DFT results

Measurements on Cu2O (Pn-3m) find a highest zone-centre phonon of 605 cm⁻¹ (cuprite, single crystal, infrared reflectance with Kramers-Kronig transformation). Calculations on cuprite dicopper oxide with PET-OMat-S (machine-learned potential) (remark: without LO-TO splitting) yield a top optical phonon of 618 cm-1.

With revPBE, we obtain for a sheet of MoSSe (+4.8% biaxial strain in its plane) an ionization energy of 5.31 eV.

Calculations on Mg₂Sn₃O₈ (#12) with rigid-ion Morse (force field) yield a volume of 12.5 Å³/atom.

With optB88-vdW, we obtain for MgAgZnSb (#216) a density of states within about 0.2 eV of the Fermi level of 0.338 states/eV per atom and a mean Fermi velocity of 9.108 10⁵ m/s.

Calculations on Zr₂PtNiSn₂ (#160) with PBEsol yield a calculated band gap of 0.66 eV.

Calculations on ZnPbSSe (#160) with PET-MAD-S 1.6 (machine-learned potential) yield an energy of formation of -0.63 eV/atom.

Calculations on WMo6 (R-3) (-2% biaxial strain in the (0001) plane) with PBEsol yield a lattice constant a of 11.49 Å, a lattice constant c of 2.774 Å, a density of 11.92 g/cm³, a mean distance to the nearest neighbour of 2.671 Å, a shortest distance from Mo to its first shell of neighbours of 2.671 Å and a longest distance from Mo to its first shell of neighbours of 2.774 Å.

With PBEsol, we obtain for MgZn₇O₈ (#6) (-1.5% strain along the [001] axis, no transverse cell relaxation) a mean electron mass of 0.16 m_e.

Calculations on AlB₂N₃ (#36) with GW (G0W0@PBE) yield a calculated band gap of 5.67 eV.

Calculations on Ca2H3PO6 (P-62m) (+1.2% uniaxial strain along [0001]) with LDA yield a calculated band gap of 1.23 eV.

Calculations on La2PtZnGe2 (P-6m2) (on the lattice of La2PtCdGe2) with PBE yield a density of states within about 0.2 eV of the Fermi level of 0.527 states/eV per atom.

With PBE, we obtain for Zr₃Ti₄N₇ (#160) (+3% strain applied along the [0001] axis) a density of states within about 0.4 eV of the Fermi level of 0.402 states/eV per atom, an energy relative to the unstrained cell of 10.12 meV/atom and a uniaxial stress, positive in tension of 10.23 GPa.

Calculations on Ga2STe2 (R3m) with LDA (remark: doubtful: it includes the strain energy of another functional's geometry) yield an energy of formation of -0.27 eV/atom.

Calculations on LaZnGa (#187) with SevenNet-0 (machine-learned potential) yield a lowest optical phonon at the zone centre (negative if imaginary) of 28.47 cm⁻¹.

With SevenNet-l3i5 (machine-learned potential), we obtain for HfVO4 (P-4m2) a lowest optical phonon at the zone centre (negative if imaginary) of -61.80 cm⁻¹.

When KI (Fm-3m) is measured, the highest zone-centre phonon is 101 cm⁻¹ (film, far-infrared transmission). Calculations on potassium iodide (#194) (under 2 GPa pressure) with PBE (remark: without LO-TO splitting) yield a top optical phonon of 156 cm-1.